| Crystal | Space group | Case | Method | Remark | Result | measured |
|---|---|---|---|---|---|---|
| Al1 C1 Mo3 N1 | P$\bar{3}$m1 | - | HSE06 | doubtful: it includes the strain energy of another functional's geometry | heat of formation -0.04 eV atom⁻¹ | - |
| L12 ZrRh$_{3}$ | Pm$\bar{3}$m | biaxially strained by +1.2% in the (111) plane | HSE03 | - | calculated energy gap 0.00 eV | - |
| full-Heusler TiCo$_{2}$Ga | - | biaxially strained by +3% in the (001) plane | PBEsol | - | density of states within about 0.2 eV of the Fermi energy 0.586 states/eV per atom; average Fermi velocity 2.379 10⁵ m/s; spin polarisation of the electronic states near the Fermi level 33.72 %; largest on-site spin moment 0.536 μB; strain energy per atom 16.25 meV per atom; average in-plane normal stress (+ tensile, − compressive) 7.109 GPa | - |
| C1 N3 Nb2 Zr2 | Cmmm | - | SCAN | - | density of states within about 0.2 eV of the Fermi energy 0.330 states/eV per atom | - |
| P1 Sn1 | R$\bar{3}$m | - | r²SCAN+D3(BJ) | - | cell volume per atom 26.7 Å³/atom | - |
| BeZn4SeTe4 | Imm2 | - | TASK | - | average electron effective mass 0.20 m_e | - |
| Al5P2As3 | I-4m2 | - | PBEsol | - | m$_{h}$* (harmonic average over directions) 0.297 m_e; isotropic shear modulus μ (Hill approximation) 41.87 GPa; E$_{Hill}$ 106.5 GPa; elastic tensor component C$_{11}$ 142.3 GPa; elastic tensor component C$_{12}$ 32.85 GPa | - |
| Sr2Ag2AsPO8 | Amm2 | - | AM05 | - | average electron effective mass 0.39 m_e | - |
| zinc-blende ZnS | F$\bar{4}$3m | - | HSE06 | - | calculated direct gap E$_{g}$,dir 3.392 eV | band gap = 3.6 eV (sphalerite) |
| Ge1 Mn1 Rh1 Ti1 | F$\bar{4}$3m | biaxially strained by +1.6% in the (001) plane | LDA | - | strain energy per atom 8.380 meV per atom; average in-plane normal stress (+ tensile, − compressive) 6.545 GPa | - |
| Ga3 Mn1 Ni4 | R$\bar{3}$m | - | r2SCAN | - | heat of formation -0.37 eV atom⁻¹ | - |
| half-Heusler CuMgBi | F$\bar{4}$3m | - | r2SCAN | - | heat of formation -0.15 eV atom⁻¹ | - |
| Al5 As2 In1 N4 | R3 | biaxially strained by +0.8% in the (0001) plane | LDA | - | calculated direct gap E$_{g}$,dir 1.553 eV | - |
| Au2 In1 | Cmcm | keeping the Li$_{2}$In lattice | HSE06 | - | calculated energy gap 0.00 eV | - |
| rock-salt KBr | - | - | PET-OMAD-S (machine-learned potential) | - | compression modulus 15 GPa | bulk modulus = 14.8 GPa (NaCl structure, 298 K, adiabatic) |
| Be1 Cu1 P1 | R$\bar{3}$m | - | r2SCAN | - | heat of formation -0.21 eV atom⁻¹ | - |
| Ag1 Al1 Zr1 | P$\bar{6}$m2 | +1.5% strain along [0001], no Poisson relaxation | LDA | - | density of states within about 0.2 eV of the Fermi energy 0.690 states/eV per atom; average Fermi velocity 3.647 10⁵ m/s | - |
| Al3 In1 O6 | Cm | - | r²SCAN+rVV10 | - | cell volume per atom 10.5 Å³/atom | - |
| HgZn5S4Te2 | R3 | - | MS0 | - | m$_{h}$* (harmonic average over directions) 0.317 m_e | - |
| Cu1 Hf1 Sn1 | P6$_{3}$mc | -1% [1$\bar{1}$00] uniaxial strain | HSE06 | - | calculated energy gap 0.00 eV | - |
| H6 In2 Ra1 | R3m | - | r2SCAN | - | average electron effective mass 0.55 m_e | - |
| Ba2AlTaO6 | Fm-3m | - | r²SCAN+D3(BJ)-ATM | - | ε(0) 23.3 | - |
| Ca2TiPtO6 | I4/m | - | HSE06 | - | cell volume per atom 11.3 Å³/atom | - |
| Mg1 Pd2 Y1 | P4/mmm | - | PBEsol | - | heat of formation -0.77 eV atom⁻¹ | - |
| Mg1 Se2 Te3 Zn4 | R3m | +2% [1$\bar{1}$00] uniaxial strain | SevenNet-l3i5 (machine-learned potential) | - | frequency of the lowest Γ-point optical mode (negative values denote imaginary frequencies) 29.00 1/cm | - |
| Au3 Cu1 Hf2 | P4mm | - | r2SCAN | - | cell volume per atom 17.6 Å³/atom | - |
| Al | P6/mmm | - | HSE06 | - | cell volume per atom 17.0 Å³/atom | Al (Fm-3m): volume = 16.60 Å³/atom (diffraction) |
| Cd4 Pb1 Se5 | I$\bar{4}$ | - | PBEsol | - | heat of formation -0.49 eV atom⁻¹ | - |
| Ba1 H6 Ir1 Li1 | F$\bar{4}$3m | - | HSE06 | - | calculated energy gap 4.47 eV | - |
| Ni1 Ru1 Y2 Zn1 | Imm2 | - | r2SCAN | - | cell volume per atom 19.1 Å³/atom | - |
| Ca1 Mg2 S3 | P$\bar{3}$m1 | - | PBEsol | - | calculated energy gap 2.66 eV | - |
| Ga2 Ti3 | R$\bar{3}$m | - | PET-OMat-S (machine-learned potential) | - | isotropic shear modulus μ (Hill approximation) 38.62 GPa; E$_{Hill}$ 104.2 GPa; elastic tensor component C$_{11}$ 191.6 GPa; elastic tensor component C$_{12}$ 95.59 GPa; elastic tensor component C$_{13}$ 65.02 GPa; elastic tensor component C$_{33}$ 197.1 GPa | - |